Calculated properties

formula & space group & observed & theory & maximum local magnetic moment [μB] & J$_s$ [T] & energy advantage of parallel spin alignment over the best alternative arrangement [meV per magnetic atom] \\
\hline
barium monoferrite (BaFe$_2$O$_4$) & C2, monoclinic & BaFe2O4 (gamma, stuffed tridymite, orthorhombic Cmc2_1, Cmc21): ordered moment = 3.74 μB (for Fe, 300 K, neutron powder diffraction) & DFT (PBE) & 3.17 & 0.00 & -656 \\
spinel zinc thiochromite & - & saturation moment per atom = 0.8571 μB (single crystal, in a saturating field, 1.5 K, pulsed-field magnetisation) & DFT (PBE) & 2.61 & 0.00 & -13 \\